Simulation summary

| Formula | Symmetry | System | Theory | Calculated minimum direct energy gap [eV] | experiment |
|---|---|---|---|---|---|
| C3 Ge1 Si4 | I-42m, tetragonal | +1.6% [001] uniaxial strain | HSE | 0.900 | - |
| S1 Zn1 | R3m, rhombohedral | lattice fixed to that of ZnSe | r2SCAN+D3(BJ)-ATM | 2.075 | unstrained S1 Zn1 (β, F-43m): band gap 3.66 eV |
| S4 Se2 Sn2 Zr1 | Cm, monoclinic | -0.75% (010) biaxial strain | GLLB-SC | 1.683 | - |
| Pb1 S4 Sn3 | Cmmm, orthorhombic | - | revPBE0 | 0.400 | - |
| As1 Rb1 Te2 | R3m, rhombohedral | - | GW (G0W0@r2SCAN) | 1.754 | - |
| θ-Al2O3 | C2/m | +1.6% uniaxial strain along [100] | MS2 | 5.347 | unstrained Al2O3 (α, R-3c): band gap 8.8 eV (300 K) |
| As1 B4 N2 P1 | R3m, rhombohedral | -1% [0001] uniaxial strain | r2SCAN+SOC | 0.872 | - |
| Al3 Ga2 In1 P6 | P3m1, trigonal | - | DD-RSH-CAM | 2.127 | - |
| Mg5 O6 Zn1 | P-4m2, tetragonal | - | HSE | 3.970 | - |
| LuNbO4 | Cmcm | - | r²SCAN | 4.742 | - |
| ordered Sc0.5In0.5N | P3m1, trigonal | -4.5% uniaxial deformation along [1-100], cell otherwise fixed | MS-B86bl | 1.438 | - |
| Cd3 Hg2 Mg1 Te6 | P3m1, trigonal | +3.6% [1-100] uniaxial strain | HSE | 0.748 | - |
| F1 N1 Sr2 | R-3m, rhombohedral | lattice fixed to that of Ba2NF | MVS | 1.831 | - |
| Li1 O1 | C2/m, monoclinic | - | QSGW | 8.242 | Li1 O1 (P63/mmc): optical gap 3.0 eV (powder, 295 K, UV/Vis diffuse reflectance) |
| 4H-SnS2 | - | [0001], [1-100] shear strain component = +3.6% | GW (G0W0@r2SCAN) | 2.770 | unstrained SnS2 (P-3m1): smallest direct gap 2.88 eV (optical measurement) |
| Al1 Ga3 In2 P6 | Pmm2, orthorhombic | lattice fixed to that of In2Ga3AlAs6 | HISS | 1.772 | - |